Calculated properties

| Compound | Space group | Case | experiment | Method | V/N [A^3/atom] |
|---|---|---|---|---|---|
| Hf2ZrS6 | No. 12 | - | - | PET-OMat-S+D3(BJ) (machine-learned potential) | 21.6 |
| TlCu2TaS4 | No. 40 | (001) biaxial strain, ε = -2.4% | unstrained TlCu2TaS4 (Ama2): volume = 23.07 Å³/atom (diffraction) | DFT-PBEsol | 21.5 |